We ran PET-MAD-S 1.6 (machine-learned potential) on Al$_2$Ga$_2$N$_2$AsSb (No. 25) and found that its Γ-point frequency of the computational cell's topmost phonon branch is 761.6 cm^-1.
When KRbRuO$_2$Cl$_4$ (No. 119) is calculated with MACE-MPA-0 (machine-learned potential), the Γ-point frequency of the computational cell's topmost phonon branch is 905.6 cm^-1.
We ran WC on the titanium nickel phosphide TiNi$_2$P$_2$ (No. 164) and found that its mean atomic volume is 13.1 Å^3/atom.
We ran Stillinger-Weber (force field) on the cadmium mercury zinc selenide CdHgZn$_5$Se$_7$ (No. 160) and found that its polycrystalline shear modulus in the Voigt-Reuss-Hill approximation is 27.11 GPa, its polycrystalline Young's modulus (Hill) is 70.98 GPa, its single-crystal elastic constant C11 is 109.4 GPa, its single-crystal elastic constant C12 is 46.48 GPa, its single-crystal elastic constant C13 is 38.54 GPa and its single-crystal elastic constant C33 is 94.12 GPa.
We ran PET-OMAD-S+D3(BJ) (machine-learned potential) on BaSeSO$_6$ (No. 146) (biaxial ε$_∥$ = +0.8%, (0001) plane) (remark: without LO-TO splitting) and found that its top zone-centre optical mode is 1224 cm^-1.
When HfTa5N6 (P-6m2) is calculated with PET-MAD-S 1.6 (machine-learned potential), the mean atomic volume is 10.7 Å^3/atom.
When SrIr2O6 (P-31m) (+5.4% shear strain between [11-20] and [1-100]) is calculated with SevenNet-0 (machine-learned potential), the softest optical mode frequency at q = 0 (negative if unstable) is 91.09 cm^-1.
When Hf$_3$SiO$_8$ (No. 215) is calculated with DD-RSH-CAM, the theoretical band gap is 7.16 eV.
We ran PBEsol on Ba2AgN (R3m) and found that its CBM effective mass is 0.24 mₑ.
We ran r²SCAN on BaBS$_3$ (No. 1) and found that its CBM effective mass is 1.16 mₑ.
We ran r²SCAN on the calcium strontium arsenide CaSr$_2$As$_2$ (No. 164) and found that its formation energy from the elements is -1.30 eV/atom.
When the aluminum arsenide AlAs is calculated with r²SCAN, the mean atomic volume is 22.9 Å^3/atom. Experiment gives AlAs (F-43m) a volume of 22.67 Å³/atom (diffraction).
We ran PBEsol on intermetallic LaCuGa (No. 44) and found that its electron-phonon mass enhancement parameter λ is 0.468 and its 300 K electron mean free path is 3.908 nm.
We ran PBEsol on ordered Mg$_{0.25}$Cd$_{0.75}$Se$_{0.25}$Te$_{0.75}$ (No. 156) and found that its CBM effective mass is 0.09 mₑ.
We ran r²SCAN on the potassium strontium tin sulfide K$_2$SrSnS$_4$ (No. 121) (biaxial ε$_∥$ = -4.5%, (001) plane) and found that its ε$_⊥$ (normal to the (001) plane) is 1.429 %.
When the lanthanum vanadium nickel oxide La$_2$VNiO$_6$ (No. 148) is calculated with PBEsol (remark: not the ground state), the bulk modulus B is 181 GPa.
When TaRbOI3Br (P1, #1) is calculated with r2SCAN+D3(BJ), the theoretical band gap is 1.28 eV.
When the copper tin sulfide Cu$_2$SnS$_3$ (No. 44) (at a pressure of 12 GPa) is calculated with PET-OMAD-S (machine-learned potential), the mean atomic volume is 17.3 Å^3/atom. When Cu2SnS3 (Cc) at ambient pressure is measured, the volume is 20.06 Å³/atom (293 K, diffraction).
When ordered Na$_{1.5}$Li$_{0.5}$SrSe$_2$ (No. 8) is calculated with HSE06, the CBM effective mass is 0.24 mₑ.
We ran PBEsol on the potassium lithium titanium telluride K$_2$Li$_2$TiTe$_4$ (No. 21) and found that its mean atomic volume is 31.7 Å^3/atom.
When NbRhIr2 (P4/mmm) is calculated with r²SCAN, the calculated density is 16.39 g/cm³, the average nearest-neighbor distance is 2.747 Å, the unit-cell parameter a is 3.896 Å, the lattice constant c is 3.874 Å and the Ir-site bond length averaged over the 12 nearest neighbours is 2.749 Å.
When hcp Fe (No. 194) (applied [0001]–[1$\bar{1}$00] shear of +1.5%) is calculated with PET-OMat-S (machine-learned potential) (remark: without LO-TO splitting), the top zone-centre optical mode is 297 cm^-1.
When intermetallic Ti$_3$Ta$_2$Zn (No. 65) is calculated with HSE06 (remark: doubtful: it includes the strain energy of another functional's geometry), the formation energy from the elements is 0.04 eV/atom.
We ran MACE-MPA-0 (machine-learned potential) on the yttrium lutetium oxide YLu$_3$O$_8$ (No. 8) and found that its mean atomic volume is 12.5 Å^3/atom.
We ran optB88-vdW on intermetallic PtPd$_2$ (No. 164) (biaxial ε$_∥$ = +3%, (0001) plane) and found that its mean atomic volume is 15.8 Å^3/atom.
When NiPd4Al5 (P4/mmm) is calculated with PET-OMat-S (machine-learned potential), the polycrystalline shear modulus in the Voigt-Reuss-Hill approximation is 53.32 GPa, the polycrystalline Young's modulus (Hill) is 143.1 GPa, the single-crystal elastic constant C11 is 189.4 GPa, the single-crystal elastic constant C12 is 126.8 GPa, the single-crystal elastic constant C13 is 134.6 GPa and the single-crystal elastic constant C33 is 183.7 GPa.
We ran PET-OMat-S (machine-learned potential) on the sodium lithium phosphide NaLi$_2$P (No. 160) and found that its single-crystal elastic constant C44 is 7.75 GPa, its polycrystalline Poisson's ratio ν (Hill average) is 0.215, its longitudinal sound speed in the polycrystalline material is 5.799 km/s, its polycrystalline shear wave velocity is 3.493 km/s and its Debye temperature derived from elastic moduli is 426.2 K.
When Sn2GeS2Se4 (P3m1) is calculated with HISS, the theoretical direct band gap is 1.258 eV.
We ran r²SCAN on BaSrZnSb2 (Cmc21) and found that its calculated density is 5.199 g/cm³, its average nearest-neighbor distance is 3.038 Å, its unit-cell parameter a is 4.736 Å, its cell parameter along the b axis is 18.23 Å, its lattice constant c is 7.900 Å and its mean first-shell distance at the Sb site is 3.175 Å.
When the lanthanum yttrium scandium antimonide LaY$_3$Sc$_4$Sb$_4$ (No. 107) is calculated with SevenNet-l3i5 (machine-learned potential), the polycrystalline shear wave velocity is 2.166 km/s and the Debye temperature derived from elastic moduli is 242.0 K.
When intermetallic VFeRhPt (No. 47) (-0.5% [001] uniaxial strain) is calculated with r²SCAN (remark: doubtful), the net spin moment is 0.42 μB/atom.
When Ca$_2$FeCo$_3$Si$_2$P$_2$ (No. 5) ((001) biaxial strain, ε$_∥$ = +2.4%, ε$_⊥$ = 0) is calculated with HSE06, the theoretical band gap is 0.00 eV.